Simulation summary

PBE+U gives V$_{2}$OsO$_{6}$ (P4$_{2}$/mnm) a net magnetic moment μ of 0.49 Bohr magnetons per atom. DFT-LDA gives FeNi$_{2}$ (Cmmm) a net magnetic moment μ of 1.38 Bohr magnetons per atom. Measurements on FeNi2 (alloy, Fm-3m) find a saturation moment per atom of 1.444 μB (2 K, SQUID). RPBE predicts that Cr$_{2}$CoGa (Fm-3m) (P = 6 GPa) has a net magnetic moment μ of 1.45 Bohr magnetons per atom. SCAN gives ScVZn2 (P4/mmm) (spins ferromagnetic) a net magnetic moment μ of 0.55 Bohr magnetons per atom. rev-vdW-DF2 gives MnOF (Pnma) (-1.5% biaxial strain in the (100) plane) a net magnetic moment μ of 1.33 Bohr magnetons per atom. r²SCAN gives RuFeNiAl (F-43m) a net magnetic moment μ of 1.14 Bohr magnetons per atom. PBE+U predicts that SbCoNi$_{2}$O$_{6}$ (R3) has a net magnetic moment μ of 0.00 Bohr magnetons per atom. DFT-LDA gives TaVS2 (R-3m) (remark: doubtful) a net magnetic moment μ of 0.00 Bohr magnetons per atom. GGA-PBEsol predicts that CrTiHfN$_{3}$ (P3m1) has a net magnetic moment μ of 0.00 Bohr magnetons per atom. GGA-PBEsol gives Mn$_{6}$ZnSnC$_{2}$ (P4/mmm) (under uniaxial strain of +2.4% in the [100] direction) a net magnetic moment μ of 0.84 Bohr magnetons per atom. When unstrained MnSn0.166667Zn0.166667C0.333333 (alloy, Pm-3m) is measured, the saturation moment per atom is 0.192 μB (1.8 K, isothermal magnetization M(H)). SCAN gives gamma′-Fe$_{3}$NiN (P = 1.5 GPa) a net magnetic moment μ of 1.72 Bohr magnetons per atom. Measurements on Fe3NiN (Pm-3m) at ambient pressure find a saturation moment per atom of 1.43 μB (powder). r²SCAN predicts that LiPdFeF6 (P-31c) has a net magnetic moment μ of 0.33 Bohr magnetons per atom. TPSS gives Mg$_{2}$Co$_{3}$O$_{5}$ (Imm2) (remark: doubtful) a net magnetic moment μ of 0.30 Bohr magnetons per atom. GGA-PBEsol gives CuNi$_{3}$ (I4/mmm) (P = 6 GPa) a net magnetic moment μ of 0.38 Bohr magnetons per atom. TPSS predicts that BaNi2PAs (P4mm) (spins ferromagnetic) has a net magnetic moment μ of 0.10 Bohr magnetons per atom. GGA-PBEsol predicts that CrMn$_{3}$Zn$_{4}$ (P4/mmm) (remark: not the ground state) has a net magnetic moment μ of 1.43 Bohr magnetons per atom.